Calculated properties

## trigonal RbMgCrBr<sub>6</sub> (P312, No. 149)
PBEsol results
volume: 32.7 Å³/atom

## tetragonal Ga<sub>2</sub>Se<sub>2</sub>Te (I4<sub>1</sub>md, No. 109), (001) in-plane biaxial strain of -1.5%
MACE-MPA-0 (machine-learned potential) results
volume: 29.4 Å³/atom
observed: unstrained Ga2Se2Te (I41md): volume 28.26 Å³/atom (diffraction)

## monoclinic HgSnGePAs (Pm, No. 6)
optB86b-vdW results
volume: 24.9 Å³/atom

## tetragonal MnCo<sub>2</sub>In<sub>3</sub> (P4/mmm, No. 123)
PBEsol results
volume: 15.2 Å³/atom

## monoclinic Co<sub>2</sub>Pt<sub>2</sub>NiAl (C2/m, No. 12), under uniaxial strain of -3% in the [001] direction
PBEsol results
volume: 12.3 Å³/atom

## cubic caesium auride (Pm-3m, No. 221), 2 GPa
PET-OMat-S+D3(BJ) (machine-learned potential) results
volume: 34.1 Å³/atom
observed: CsAu (Pm-3m) at ambient pressure: volume 38.71 Å³/atom (diffraction)

## monoclinic LiScTaCoCu<sub>2</sub>Al<sub>3</sub> (Pm, No. 6), (001) in-plane biaxial strain of +0.8%
r2SCAN results
volume: 15.1 Å³/atom

## rhombohedral Mn<sub>3</sub>Cr<sub>5</sub>Fe<sub>3</sub>Si<sub>5</sub> (R3m, No. 160), (0001) in-plane biaxial strain of +3%
r2SCAN results
remark: doubtful
volume: 12.6 Å³/atom

## trigonal In<sub>6</sub>N<sub>4</sub>PAs (P3m1, No. 156), (0001) in-plane biaxial strain of -2%
mBEEF results
volume: 18.5 Å³/atom

## cubic HfO2 (Fm-3m)
r2SCAN results
volume: 10.6 Å³/atom
observed: volume 11.15 Å³/atom (diffraction)

## orthorhombic Bi<sub>2</sub>GeO<sub>5</sub> (Cmc2<sub>1</sub>, No. 36)
PBEsol results
volume: 14.4 Å³/atom
observed: volume 14.46 Å³/atom (diffraction)

## tetragonal IrRuNi<sub>4</sub>Al<sub>6</sub> (I4mm, No. 107)
HSE06 results
volume: 12.3 Å³/atom

## TiAg2Al (P4/mmm)
EAM (force field) results
remark: doubtful: it relaxed to a cell whose proportions differ from the given one's by over 8%
volume: 17.2 Å³/atom

## tetragonal Zr<sub>4</sub>TaGe<sub>3</sub> (I4/mcm, No. 140)
PBEsol results
volume: 18.4 Å³/atom

## rhombohedral Sr<sub>2</sub>BiI (R-3m, No. 166)
HSE06 results
volume: 41.5 Å³/atom

## cubic Mn<sub>3</sub>Sn (Fm-3m, No. 225), under uniaxial strain of -1.5% in the [001] direction
r2SCAN+rVV10 results
remark: not the ground state; doubtful
volume: 16.0 Å³/atom
observed: unstrained Mn3Sn (P63/mmc): volume 15.77 Å³/atom (diffraction)

## rhombohedral Ge<sub>7</sub>Si<sub>6</sub>C<sub>3</sub> (R3m, No. 160), 3 GPa
MACE-MPA-0 (machine-learned potential) results
volume: 17.3 Å³/atom

## tetragonal V<sub>5</sub>Mo<sub>3</sub> (P4/mmm, No. 123)
r2SCAN results
volume: 14.1 Å³/atom

## monoclinic V<sub>3</sub>Si<sub>5</sub>Ge (C2, No. 5)
PBEsol results
volume: 12.7 Å³/atom

## trigonal Re<sub>3</sub>S<sub>4</sub>Te<sub>2</sub> (P3m1, No. 156)
rev-vdW-DF2 results
volume: 20.7 Å³/atom

## orthorhombic MnFePt<sub>2</sub>Ni<sub>4</sub> (Pmm2, No. 25)
PBEsol results
volume: 12.1 Å³/atom

## tetragonal Nb<sub>8</sub>Re (I4/mmm, No. 139)
PET-OMat-S (machine-learned potential) results
volume: 17.9 Å³/atom

## cubic ordered Cd<sub>0.25</sub>Hg<sub>0.75</sub>S (P-43m, No. 215)
r2SCAN results
volume: 26.0 Å³/atom

## trigonal SrCd<sub>5</sub>Bi<sub>4</sub> (P-3m1, No. 164), under uniaxial strain of -0.5% in the [11-20] direction
SevenNet-0 (machine-learned potential) results
remark: doubtful: the cells may differ in a second way, such as a distortion that only some of them made, so their differences needn't come from the stated change
volume: 32.6 Å³/atom